Calculated properties

Within r2SCAN, of the electrons alone, VReO6 (P1) is found to have a refraction index of 2.407 and a birefringence magnitude of 0.669.

Within r²SCAN, K2UZrO6 (Fm-3m) is found to have a formation enthalpy of -3.12 eV/atom.

Within r²SCAN, NaBa2Nb3O10 (I-4m2) is found to have an electronic part of the relative permittivity (ε_el) of 4.29, a frequency of the lowest-lying optical mode of 56 cm^-1 and a top of the phonon spectrum at Γ with the LO–TO correction applied of 954 cm^-1.

KGe (Cmcm) was studied in r²SCAN, where its formation enthalpy equals -0.19 eV/atom.

Within r²SCAN, CuGaF6 (R-3) is found to have a mass density of 4.62 g/cm^3, an energy above the lowest-energy combination of other phases of 21 meV per atom and a cohesive energy (E_coh) of 3.76 eV/atom.

Within r2SCAN+rVV10, Nb2CI2 (P-3m1) is found to have a net magnetization of 0.00 μB/atom.

Within optB86b-vdW, Li4PdPt3 (P-6m2) is found to have a mass density of 10.93 g/cm^3, an energy above the lowest-energy combination of other phases of -3 meV per atom and a density of states at the Fermi level of 0.30 per eV per atom.

CsBi4F13 (I-4) was studied in r²SCAN, where its theoretical band-gap energy equals 5.61 eV.

Within r²SCAN, Rb2Sr(SeO3)2 (R-3m) is found to have a maximum zone-center phonon frequency without the nonanalytic correction of 814 cm^-1, a wavenumber of the most intense infrared absorption band of 742 cm^-1, a ratio of strongest-line to total infrared intensity (I_max/I_tot) of 65 %, an integrated intensity of the strongest infrared band of 2618 km/mol per formula unit and a summed intensity of all IR-active modes per unit volume of 19.47 km/mol per Å³.

NaAlSiS4 (I-4) was studied in PBEsol, where its net magnetization equals 0.00 μB/atom.

cubic double perovskite Sr2AlNbO6 was studied in r2SCAN+rVV10, where its mass density equals 5.54 g/cm^3, its energy above the lowest-energy combination of other phases equals -67 meV per atom and its cohesive energy (E_coh) equals 6.52 eV/atom.

thiospinel CuTi2S4 was studied in r²SCAN, where its V/N equals 17.8 Å³/atom. In experiments on CuTi2S4 (Fd-3m), the volume is 17.89 Å³/atom (293 K, diffraction).

Within r2SCAN+rVV10, VSbO4 (Cc) is found to have a mass density of 4.75 g/cm^3 and a cohesive energy (E_coh) of 5.27 eV/atom. Experiment gives VSbO4 (P42/mnm) a density of 5980 kg/m³, or 5.98 g/cm³.

Within r²SCAN, TmZn5 (P6/mmm) is found to have a formation enthalpy of -0.32 eV/atom.

BaCN2 (R-3m) was studied in r2SCAN+rVV10, where its V/N equals 20.2 Å³/atom.

ScBr2O4(ClO2) (C2) was studied in LDA, where its theoretical band-gap energy equals 1.28 eV.

Within r2SCAN+rVV10, LiHfSe2 (R-3m) is found to have a transparency bandwidth above the lowest plasmon energy of 0.58 eV, a width of the spectral range with hyperbolic behavior of 1.03 eV, a CIE 1976 a,b chroma of 22, a CIELAB L* of 52, a CIE a* of -7 and a yellowness (b*) of -21.

Within r2SCAN+rVV10, from the optical spectrum, NaBi (P4/mmm) is found to have a free-carrier plasma energy of 7.66 eV.

Within r²SCAN, Te4S (P3221) is found to have a DOS effective mass of electrons m_de of 0.53 m0, an electron effective mass in the lightest direction of 0.26 m0, an electron effective mass in the heaviest direction of 0.33 m0, an energy of the next band above the CBM at the same k-point, relative to the CBM of 0.91 eV, a hole DOS mass of 2.97 m0 and an effective hole mass m_h* along the direction of smallest mass of 0.27 m0.

Within a learned potential, Reuss's bound at 300 K, on a structure that the potential relaxed and DFT didn't, K3AgMg4F12 (Im-3m) is found to have a Reuss bulk modulus at 300 K from a machine-learning interatomic potential of 76.4 GPa.

BaPd3Te2 (P321) was studied in rev-vdW-DF2, where its net magnetization equals 0.00 μB/atom.

Within PBEsol, MgAg2 (Cmcm) is found to have a smallest principal value of the phonon-limited resistivity tensor at 300 K of 3.00 uOhm cm, a ρ_max/ρ_min over crystal directions of 1.37 and a ρ(300 K) for 8 nm × 8 nm wire of 13.0 uOhm cm.

Within r²SCAN, Tl4BaV2O8 (Cmc21) is found to have a mass density of 6.63 g/cm^3, an energy above the lowest-energy combination of other phases of 23 meV per atom and a cohesive energy (E_coh) of 4.91 eV/atom.

InCl (P63mc) was studied in r²SCAN, where its V/N equals 36.3 Å³/atom. Experimentally, InCl (P213) has a volume of 29.56 Å³/atom (diffraction).